Task: estimate the r2SCAN meta-GGA result for TcO(SO4)·H2O (space group P-1).
Answer: volume 11.5 Å³/atom

Task: estimate the HSE06 hybrid DFT result for LiNdTiO4 (space group P4/nmm).
Answer: volume 11.9 Å³/atom

Task: estimate the r2SCAN meta-GGA result for Zn4Ir2Tm (space group P42/mnm).
Answer: volume 16.2 Å³/atom

Task: estimate the r2SCAN+U result for Mn3CsO6 (space group Cm).
Answer: volume 15.7 Å³/atom

Task: estimate the r2SCAN0 result for alpha-quartz SiO2 (space group P3221).
Answer: volume 12.5 Å³/atom
Experiment gives SiO2 (P3221) a volume of 12.58 Å³/atom (diffraction).

Q: What does r2SCAN+rVV10 give for AsF5 (space group I4)?
A: The volume is 12.8 Å³/atom.
When AsF5 (P63/mmc) is measured, the volume is 15.42 Å³/atom (diffraction).

Task: estimate the r2SCAN meta-GGA result for GdCr2GaGe (space group I4mm).
Answer: volume 18.6 Å³/atom

Q: What does r2SCAN meta-GGA give for ZrLi5N3 (space group Imm2)?
A: The volume is 10.4 Å³/atom.

Task: estimate the r2SCAN meta-GGA result for Ru4Nd2Si3P (space group P4mm).
Answer: volume 17.0 Å³/atom

Task: estimate the r2SCAN+U result for MoVFeO7 (space group R-3).
Answer: volume 17.6 Å³/atom
When MoVFeO7 (P-1) is measured, the volume is 14.30 Å³/atom (153 K, diffraction).

Q: What does r2SCAN meta-GGA give for Ru3SmB2 (space group P6/mmm)?
A: The volume is 13.3 Å³/atom.
In the lab, Ru3SmB2 (P6/mmm) shows a volume of 13.26 Å³/atom (diffraction).

Task: estimate the HSE06 hybrid DFT result for AuPO3 (space group Cc).
Answer: volume 20.4 Å³/atom

Q: What does DFT (PBE) give for dipotassium tetrachlorozincate (space group P21)?
A: The volume is 31.1 Å³/atom.
As measured, K2ZnCl4 (Pna21) has a volume of 28.69 Å³/atom (diffraction).

Q: What does r2SCAN meta-GGA give for AuRaH3 (space group P4/mbm)?
A: The volume is 15.4 Å³/atom.

Task: estimate the r2SCAN+rVV10 result for LuAl3Se6 (space group C2/m).
Answer: volume 25.4 Å³/atom

Task: estimate the r2SCAN meta-GGA result for La2Al3I12Cl3 (space group R3).
Answer: volume 64.1 Å³/atom